In the lab, Cd0.5Ca0.5O (alloy, Fm-3m) shows an optical gap of 2.83 eV. Within LDA, CaCdO2 (space group P4/mmm) is found to have a theoretical band gap of 0.0 eV.